gamma-indium(II) selenide (R3m, No. 160), Au_In (site 2 of 2), 1 in 14 / DSH (remark: doubtful) / calculated largest gap near EF: 1.036 eV [observed: undoped InSe (R3m): band gap 1.26 eV (300 K, Photoluminescence)]
V₄MoPt₅ (P4/mmm, No. 123) / HSEsol / calculated band gap Eg: 0.00 eV
B2 RuAl (Pm-3m), Li substituting for Al, 1 in 16 / PBEsol / N(E) within ~0.4 eV of EF: 0.822 states/eV per atom
CuAl7 (P4/mmm), neutral Al vacancy (site 1 of 4), 32-atom cell / SG4 / N(E) within ~0.4 eV of EF: 0.384 states/eV per atom
Hf5BN4 (I4/m) / PET-MAD-S 1.6 (machine-learned potential) / modulus of rigidity (Hill average): 159.8 GPa / isotropic Young's modulus in the Voigt–Reuss–Hill (VRH) scheme: 383.8 GPa / c11: 466.6 GPa / c12: 97.88 GPa / c13: 68.37 GPa / c33: 520.5 GPa
SnSSe, As_S in a sheet, 1 in 12 / HSE06 / E_vac − E_CBM: 5.64 eV
Nb₄InTe₄Se₄ (F4̄3m, No. 216), V_Nb×, 52-atom cell / r2SCAN+SOC (remark: doubtful: the cells may differ in a second way, such as a distortion that only some of them made, so their differences needn't come from the stated change) / N(E) within ~0.4 eV of EF: 0.488 states/eV per atom
Au₂SnSb₂ (R3̄m, No. 166) / r2SCAN+D3(BJ) / formation energy: -0.04 eV/atom
LaScSe2, (11-20) film, about 12 Å thick (on the ordered crystal's own axes), with Sm for the outermost La / PBEsol / calculated band gap Eg: 0.00 eV
CsK₄CuO₂Se (P4/mmm, No. 123), As_O, 1 in 8 / HSE06 / calculated electronic gap between occupied and empty levels: 1.053 eV / total magnetic moment per cell: 1 Bohr magnetons / largest single-site spin moment (m_max): 0.280 Bohr magnetons
Y₈CSe₃S₄ (R3̄m, No. 166), Yᵢ×, 32-atom cell / rSCAN / N(E) within ~0.4 eV of EF: 0.391 states/eV per atom
BeZn4S3Te2 (R3m), (11-20) surface, 7.9 Å film / LDA / E_vac − E_VBM: 5.60 eV